Calculated properties

1. orthorhombic PtPdZn₂ in Cmcm, orthorhombic: PBEsol volume 13.8 Å³/atom
2. monoclinic K₄AgAuBi₂ in C2/m, monoclinic: PBE lattice constant a 8.257 Å, lattice constant b 10.81 Å, lattice constant c 6.586 Å, density 4.966 g/cm³, mean distance to the nearest neighbour 3.222 Å, mean distance from Bi to its 2 nearest neighbours 2.797 Å
3. (100) tetragonal HfO₂ surface in P4₂/nmc, tetragonal, 7.1 Å slab: RPBE ionization potential 5.58 eV
4. (11-20) rhombohedral Cd₅S₃Se₂ surface in R3m, rhombohedral, 4.3 Å slab: PBE ionization potential 5.91 eV
5. Cu4InGa3O8 in P2/m, Si substituting for Ga (site 1 of 3), 1 in 6: r2SCAN lattice constant a 5.291 Å, lattice constant b 3.027 Å, lattice constant c 11.52 Å, mean distance from the doped site to its 6 nearest neighbours 1.847 Å, change in volume per atom -0.339 %
6. (10-10) rhombohedral MgZnO₂ surface in R-3m, rhombohedral, 5.2 Å slab: PBEsol ionization potential 4.07 eV
7. (001) tetragonal CaC₂ surface in I4/mmm, tetragonal, 6.3 Å slab: PBEsol calculated band gap 1.96 eV
8. cubic Ta₃NbC₄ in Pm-3m, cubic: LDA calculated band gap 0.00 eV
9. Sb7AsS12 in Pm: GLLB-SC electron effective mass 0.47 m_e
10. cubic LaAg in Pm-3m, cubic: PBEsol lattice constant a 3.751 Å, density 7.763 g/cm³, mean distance to the nearest neighbour 3.249 Å, mean distance from La to its 8 nearest neighbours 3.249 Å [observed: a = 3.815 Å (295 K)]
11. Pb2SnSe2Te in Imm2, (010) surface, 9.3 Å film: HSE06@PBE electron affinity 3.64 eV
12. Co, slab model of the (0001) surface, slab thickness of about 14 Å: WC work function 3.99 eV
13. alpha-LiH₂N, C at the N position, 25% C doping: LDA net spin moment of the cell 1 μB, largest spin moment on one atom 0.389 μB
14. (100) orthorhombic SrBr₂ surface in Pnma, orthorhombic, 17.3 Å slab: PET-OMat-S (machine-learned potential) surface energy 0.09 J/m2
15. tetragonal TiSnO₄ in I-4m2, tetragonal: LDA bulk modulus 186 GPa
16. cubic Li₃Sc in Pm-3m, cubic: PBEsol density 1.305 g/cm³, mean distance to the nearest neighbour 3.093 Å, lattice constant a 4.374 Å, mean distance from Sc to its 12 nearest neighbours 3.093 Å, mean distance from Li to its 12 nearest neighbours 3.093 Å
17. antifluorite K₂Te, neutral vacant K site, 24 atoms/cell: PBE calculated widest gap near the Fermi level 2.127 eV, calculated gap between filled and empty levels 0.000 eV
18. SrCu2Ga in R-3m, Cd substituting for Ga, 25% Cd: vdW-DF-cx density of states within about 0.4 eV of the Fermi level 0.475 states/eV per atom
19. (10-10) B4 MgO surface, 11.4 Å slab: LDA electron affinity 2.85 eV [observed: MgO (Fm-3m): electron affinity = 0.85 eV]
20. rhombohedral In₄Te₃ in R-3m, rhombohedral: PBE density of states within about 0.4 eV of the Fermi level 0.427 states/eV per atom
21. alpha-GeSe in Pnma, sheet, 2 layers: LDA ionization potential 4.79 eV [observed: GeSe (orthorhombic (GeS-type, Pnma)): ionisation energy = 5.47 eV (photoemission)]
22. SnGeSiN4 in Cc, neutral N vacancy (site 2 of 4), 28-atom cell: PBEsol calculated widest gap near the Fermi level 0.673 eV, calculated gap between filled and empty levels 0.000 eV
23. orthorhombic AgNO₂ in Imm2, orthorhombic, freestanding sheet, 2L: HSE06@PBE calculated smallest direct gap 3.208 eV
24. (100) tetragonal LaOs₂Si₂ surface in I4/mmm, tetragonal, 4.2 Å slab: PBEsol work function 4.17 eV
25. orthorhombic Na₂BiSbSe₄ in Imma, orthorhombic: MACE-MPA-0 (machine-learned potential) bulk modulus 35 GPa
26. MoReS4 in Pm, sheet, 2 layers: PBE+D3(BJ) work function 4.38 eV
27. trigonal Cu₂InGaO₄ in P-3m1, trigonal, Sn at the Ga position, 1/4 substitution: PBEsol lattice constant a 3.193 Å, lattice constant c 11.58 Å, mean distance from the doped site to its 6 nearest neighbours 2.155 Å, change in volume per atom 3.857 %
28. Cs2CdS2O6 in R-3m: PBEsol shear modulus (Hill average) 19.03 GPa, Young's modulus (Hill average) 48.45 GPa, elastic constant C11 95.68 GPa, elastic constant C12 43.63 GPa, elastic constant C13 18.53 GPa, elastic constant C33 31.07 GPa
29. tetragonal HfZrSi₂O₈ in I-4m2, tetragonal, neutral vacant Si site (site 2 of 2), 36 atoms/cell: PBE (remark: doubtful) largest spin moment on one atom 0.776 μB
30. (100) monoclinic In₃GaTe₂Se₂ surface in C2, monoclinic, 8.2 Å slab: HSE06 calculated smallest direct gap 1.482 eV
31. HfSi2, (001) film, about 9 Å thick, with Ta for the outermost Hf: PBEsol calculated band gap 0.00 eV
32. (110) rock salt NaBr surface in Fm-3m, cubic, 6.3 Å slab: PET-MAD-S 1.6+D3(BJ) (machine-learned potential) surface energy 0.44 J/m2 [observed: NaBr (Fm-3m): surface energy = 0.178 J/m² ((001) face, extrapolated to 0 K, cleavage or contact angle)]